At the DFT-PBEsol level, t-zirconium(IV) oxide (+2% biaxial strain in the (110) plane) shows a strain perpendicular to the (110) plane of -0.842 %.
At the DFT (LDA) level, ordered PtS0.5Se1.5 (space group Pm) (Pm order with 42% unlike pairs) shows a V/N of 19.1 Å3/atom.
According to WC, Co3Ir (space group Cmmm) has a net magnetic moment μ of 1.28 Bohr magnetons per atom.
At the PET-OMat-S (machine-learned potential) level, InNa2Tl (space group F-43m) shows a V/N of 27.2 Å3/atom.
According to DFT-PBEsol, Cu3SeTaTe3 (space group R3m) (+1.2% biaxial strain in the (10-10) plane) has a computed band gap E_g of 0.97 eV.
According to PET-MAD-S 1.6 (machine-learned potential), ordered Cd0.5Zn0.5S0.5Se0.5 (space group P3m1) (+0.75% biaxial strain in the (0001) plane) has a V/N of 24.2 Å3/atom.
At the DFT-PBE level, AgAl2Co (space group P4/mmm) (-2.4% biaxial strain in the (001) plane) shows a net magnetic moment μ of 0.11 Bohr magnetons per atom.
At the PET-MAD-S 1.6 (machine-learned potential) level, AsNa3Se3 (space group P213) (-1.2% biaxial strain in the (001) plane) shows a strain-induced change in total energy of 0.901 meV per atom and an average of the two in-plane principal stresses (tension taken as positive) of -0.492 GPa.
At the DFT-PBEsol level, AgIn3As2Se2 (space group P-4m2) (remark: doubtful) shows a Hill-averaged shear modulus G_H of 17.79 GPa, a Hill-averaged Young's modulus of 48.17 GPa, an elastic constant C11 of 84.70 GPa, an elastic constant C12 of 34.41 GPa, an elastic constant C13 of 46.27 GPa and an elastic constant C33 of 70.42 GPa.
At the DFT (r2SCAN) level, Ni2O7PbSn (space group Ima2) shows a maximum site-projected spin moment of 1.080 μ_B.
At the DFT (r2SCAN) level, Ba3CaCo2O6 (space group Cm) shows a maximum site-projected spin moment of 2.500 μ_B.
At the GFN1-xTB (tight binding) level, Ge3Si4Sn5 (space group P3m1) (-4.5% uniaxial strain along [1-100]) shows a V/N of 26.6 Å3/atom.
According to DFT (r2SCAN), ordered CoP0.5Sb0.5 (space group P-6m2) has a computed band gap E_g of 0.00 eV.
According to CHGNet 0.3.0 (machine-learned potential), rock salt indium mononitride (on the lattice of ZrN) has a polycrystalline longitudinal sound velocity of 5.621 km s⁻¹, an isotropic aggregate V_S of 2.182 km s⁻¹ and an elastic Debye temperature θ_D of 319.2 K. Measurements on unstrained InN (P63mc) find a Debye temperature of 660 K (calorimetric, fit over narrow temperature range, heat capacity Debye fit).
According to LAK, Sr2WMoO6 (space group Fm-3m) has a density of states N(E) averaged over approximately E_F ± 0.2 eV of 0.157 states/eV per atom and a maximum site-projected spin moment of 2.043 μ_B.
At the DFT-PBE level, Mn3SnN (space group R-3m) (+1% biaxial strain in the (0001) plane) shows a density of states N(E) averaged over approximately E_F ± 0.4 eV of 0.665 states/eV per atom, a maximum site-projected spin moment of 2.707 μ_B, a strain-induced change in total energy of 1.766 meV per atom and an average of the two in-plane principal stresses (tension taken as positive) of 2.444 GPa. In experiments on unstrained Mn3SnN (Pm-3m), the ordered moment is 2.5 μB (powder, for Mn, 250 K, neutron diffraction).